Calculated properties

Calculations on V2Re3Ru2Al3 (P4mm) (ISPIN = 1) with DFT (r2SCAN) yield a bulk modulus K of 245 GPa.
Experimentally, Ca3Cr2Si3O12 (Ia-3d) has a bulk modulus of 162 GPa (300 K, Brillouin scattering). Calculations on Ca3Cr2Si3O12 (Ia-3d) with r2SCAN+U yield a bulk modulus K of 161 GPa.
Calculations on LiLaSn2 (Cmcm) with DFT (r2SCAN) yield a bulk modulus K of 54 GPa.
Calculations on Co3Ge (Fm-3m) with DFT (r2SCAN) yield a bulk modulus K of 198 GPa.
Calculations on ThGeTe (I4/mmm) with DFT (r2SCAN) yield a bulk modulus K of 78 GPa.
Measurements on BaZnAsF (P4/nmm) find a bulk modulus of 56 GPa (powder, synchrotron XRD in a diamond anvil cell to 17.5 GPa). Calculations on BaZnAsF (P4/nmm) with r2SCAN+rVV10 yield a bulk modulus K of 58 GPa.
Calculations on WCrB (P-62m) with DFT (PBE) yield a bulk modulus K of 318 GPa.
With r2SCAN+rVV10, we obtain for Tl4SnTe3 (R-3m) a bulk modulus K of 27 GPa.
Calculations on AcVO3 (Pm-3m) with r2SCAN+U yield a bulk modulus K of 187 GPa.
Calculations on barium disilicate (P-3) with r2SCAN+rVV10 yield a bulk modulus K of 42 GPa.
With DFT (r2SCAN), we obtain for V4FeZnB4 (P4/m) a bulk modulus K of 246 GPa.
With DFT (r2SCAN), we obtain for alpha-cristobalite gallium phosphate a bulk modulus K of 19 GPa.